Calculated properties

Q: What does vdW-DF3-opt2 give for the (001) TaW5Mo6 surface in Immm (20.1 Å thick)?
A: The calculated VBM–CBM gap is 0.00 eV.

Task: estimate the r²SCAN+rVV10 result for Ge substituting for P in Cd2Si2PAs3 in C2 (1 in 4).
Answer: total spin magnetic moment of the cell 1 Bohr magnetons and largest single-site spin moment (m_max) 0.202 Bohr magnetons

Q: What does DFT-r2SCAN give for a neutral Te vacancy in Zr2S3Te in C2/m (36-atom cell, from the pure elements) (remark: doubtful: it includes the strain energy of another functional's geometry)?
A: The ΔEf is 2.25 eV.

Task: estimate the HISS result for neutral interstitial O in InSeS in P2_1/c (periodic cell with 24 atoms).
Answer: calculated largest eigenvalue gap in the neighborhood of the Fermi level 2.525 eV and calculated ε(lowest unoccupied) − ε(highest occupied) 2.525 eV

Q: What does WC give for CaPd2PAs in I4mm?
A: The calculated VBM–CBM gap is 0.00 eV.

Task: estimate the DFT-PBEsol result for a neutral vacant Ge site in Y4Pd3Ge in Pmm2 (periodic cell with 32 atoms).
Answer: average DOS within approximately ±0.4 eV of the Fermi level 0.707 states/eV per atom

Task: estimate the DFT-r2SCAN result for YScTa2O8 in P2.
Answer: mean interatomic distance between yttrium and its 8 nearest neighbouring atoms 2.445 Å and mean interatomic distance between scandium and its 8 nearest neighbouring atoms 2.389 Å

Q: What does vdW-DF-cx give for LiCO2 in P2_1/c?
A: The calculated largest eigenvalue gap in the neighborhood of the Fermi level is 3.910 eV and the calculated ε(lowest unoccupied) − ε(highest occupied) is 3.910 eV.

Task: estimate the DFT-PBEsol result for the (100) Ga4NAs2Sb surface in I-42m (11.0 Å thick).
Answer: WF 4.82 eV

Task: estimate the r²SCAN+D3(BJ) result for a two-dimensional crystal of ZrTeS4 in P2/m (thickness of 3 layers).
Answer: calculated VBM–CBM gap 1.28 eV

Task: estimate the TPSS result for Cs4SnPb3Br12 in I4/m.
Answer: calculated VBM–CBM gap 1.64 eV

Q: What does MS1 give for the (110) chalcopyrite ZnSiSb2 surface (10.7 Å thick)?
A: The CBM depth below vacuum is 4.39 eV.

Task: estimate the r²SCAN+SOC result for Al substituting for In in TiAl3-type Pd3In in I4/mmm (1 in 8) (remark: doubtful: it includes the strain energy of another functional's geometry).
Answer: substitution energy E_sub -0.38 eV

Q: What does DFT-HSE06 give for K2TlPO4 in Imm2?
A: The calculated minimum direct energy gap is 5.034 eV.

Task: estimate the DFT-PBEsol result for the (010) surface of CaCoTeO5 in C2/c (9.2 Å film).
Answer: surface energy per unit area 1.45 J/m2

Task: estimate the r²SCAN+rVV10 result for SrScCuTe3 in Cmcm.
Answer: mh* (harmonic average over directions) 0.295 m_e

Task: estimate the r²SCAN+rVV10 result for K substituting for Ta in tantalum disilicide in P3_212 (1-in-9 replacement).
Answer: average DOS within approximately ±0.4 eV of the Fermi level 0.273 states/eV per atom

Task: estimate the SG4 result for YRhGa in Pnma (remark: doubtful: it includes the strain energy of another functional's geometry).
Answer: heat of formation -0.88 eV per atom

Task: estimate the DFT-r2SCAN result for RuCu3Al4 in P4/mmm.
Answer: average DOS within approximately ±0.4 eV of the Fermi level 0.328 states/eV per atom

Q: What does r²SCAN+SOC give for Li substituting for Mg in SrMg2Rh in Cmcm (1-in-16 replacement) (remark: doubtful: it includes the strain energy of another functional's geometry)?
A: The substitution energy E_sub is 0.40 eV.

Q: What does WC give for WNi2Cu in P4/mmm?
A: The average DOS within approximately ±0.2 eV of the Fermi level is 0.551 states/eV per atom and the average vF is 4.355 10⁵ m/s.

Task: estimate the DFT-HSE06 result for the (11-20) surface of VNiGa in P-6m2 (10.1 Å film).
Answer: average DOS within approximately ±0.2 eV of the Fermi level 0.625 states/eV per atom

Task: estimate the DFT-PBEsol result for Zn substituting for Al (site 4 of 5) in TiCuAl5 in R3m (1-in-20 replacement).
Answer: average DOS within approximately ±0.4 eV of the Fermi level 0.581 states/eV per atom

Task: estimate the PET-OMAD-S (machine-learned potential) result for the (100) AgAl3 surface in P4/nmm (12.9 Å thick).
Answer: surface energy per unit area 1.11 J/m2

Q: What does DFT-r2SCAN give for As substituting for Sb (8-fold site) in La3TiSb5 in P63/mcm (1 in 20)?
A: The substitution energy E_sub is -0.15 eV.

Q: What does DFT-PBEsol give for Ru substituting for Co (site 4 of 7) in IrRh6Co7 in P3m1 (14.3% Ru)?
A: The average DOS within approximately ±0.4 eV of the Fermi level is 1.268 states/eV per atom, the DOS spin polarization near EF is -0.83 %, the total spin magnetic moment of the cell is 10.66 Bohr magnetons and the largest single-site spin moment (m_max) is 1.805 Bohr magnetons.

Task: estimate the DFT-r2SCAN result for Zr4TiZn in P4/mmm.
Answer: average DOS within approximately ±0.2 eV of the Fermi level 1.229 states/eV per atom

Q: What does DFT-HSE06 give for the (100) VNi3 surface in Pmmn (6.1 Å thick) (remark: doubtful: it includes the strain energy of another functional's geometry)?
A: The surface energy per unit area is 2.31 J/m2.

Task: estimate the HSEsol result for In substituting for Sn (site 1 of 3) in Sn5Te6 in C2/m (1 in 15).
Answer: average DOS within approximately ±0.4 eV of the Fermi level 0.416 states/eV per atom

Experimentally, undoped Pb3O4 (P42/mbc) has a band gap of 2.1 eV (powder, optical).
Q: What does DFT-HSE06 give for Br substituting for O (3-fold site) in Pb3O4 in Pbam (1 in 16) (remark: doubtful: it relaxed to a cell whose proportions differ from the given one's by over 8%)?
A: The calculated largest eigenvalue gap in the neighborhood of the Fermi level is 1.312 eV and the calculated ε(lowest unoccupied) − ε(highest occupied) is 0.000 eV.

Q: What does HISS give for Pd4Pt4In in I4/mmm?
A: The V/N is 15.3 Å^3/atom.

Q: What does PET-OMat-S (machine-learned potential) give for a neutral Se-on-Sn antisite defect in K2SnSe3 in P-1 (36-atom cell, μi = μi(pure element))?
A: The ΔEf is 1.91 eV.